Compound; Symmetry; Functional; Remark; Result; measured
wurtzite-stannite CdLi2GeS4; -; G0W0 with the Wannier-Mott model (from r²SCAN); with the binding by the Wannier-Mott model; "theoretical optical gap by G0W0 and the Bethe-Salpeter equation 3.97 eV; energy of the lowest direct exciton by G0W0 and the Bethe-Salpeter equation 3.97 eV"; band gap 3.05 eV (powder, diffuse reflectance)
C6H7O2N3; P212121; G0W0 with the Bethe-Salpeter equation (from r²SCAN); estimated for the indirect exciton, with the direct one at 2.52 eV; theoretical optical gap by G0W0 and the Bethe-Salpeter equation 2.14 eV; -